Simulation summary

crystal, symmetry, system, experimental value, functional, remark, result
Pb4SnSe2STe2, Amm2, -, -, r²SCAN, -, average distance d_avg from S to the 6 nearest atoms 3.085 Å
BiSb3S3Te3, #6, "freestanding sheet, 2 monolayers", -, r²SCAN+D3(BJ), doubtful, E_vac − E_CBM 4.5 eV
Pb2OClI, C2/m, -, -, r²SCAN, -, unit cell dimension a 6.264 Å; lattice parameter b 13.48 Å; lattice parameter c 6.631 Å
Cu3Ca2O5, #65, "point defect Y(Ca), 1-in-8 replacement", -, r²SCAN, -, unit cell dimension a 3.863 Å; lattice parameter b 19.12 Å; lattice parameter c 3.179 Å; mean distance between the dopant and its 8 nearest neighbours 2.416 Å; relative variation of the volume per atom 0.113 %
Ba2SrZn2Ga2, R-3m, "(11-20) surface, 6.7 Å film", -, optB88-vdW, -, calculated E_gap 0.0 eV
Nb3Au2, I4/mmm, "(110) surface, 9.5 Å film", -, vdW-DF2, -, average DOS within approximately ±0.2 eV of the Fermi level 0.759 states/eV per atom
BeBaPH, #156, -, -, rVV10+SOC, -, calculated E_gap 1.4 eV
MgZn4O5, Immm, "(010) surface, 6.4 Å film", "Mg0.2Zn0.8O (wurtzite, P63mc): band gap 3.58 eV (film, 300 K, UV-Vis transmittance and reflectance)", HISS, -, calculated E_gap 3.7 eV